orthorhombic Rb₄Ge(P₂Se₆)₂ (Pca2₁, orthorhombic)
functional: DFT (LDA)
volume: 27.4 Å³/atom
experiment: volume = 30.18 Å³/atom (293 K, diffraction)

BaY2ZnO5 (Pnma)
functional: PBE+D3
volume: 13.8 Å³/atom
experiment: volume = 13.81 Å³/atom (diffraction)